Simulation summary

Q: What does DFT-r2SCAN give for Ba1 Nb2 O6 Ti2 (I4/mmm)?
A: The V/N is 12.6 Å^3/atom.

Q: What does strained cells' stresses (r²SCAN) give for Cu2 Hg1 S4 Si1 (Pmn21)?
A: The longitudinal modulus used as AMSET input is 120 GPa.

Task: estimate the r²SCAN+U result for Ca1 Ni2 O10 P2 (Fddd).
Answer: V/N 10.9 Å^3/atom

Task: estimate the G0W0@HSE06 with spin-orbit coupling result for Ba1 La4 O15 Ti4 (P3c1) (start: HSE06).
Answer: calculated band-gap energy 5.15 eV
In experiments on Ba1 La4 O15 Ti4 (P-3c1), the band gap is 3.85 eV (powder, diffuse reflectance onset).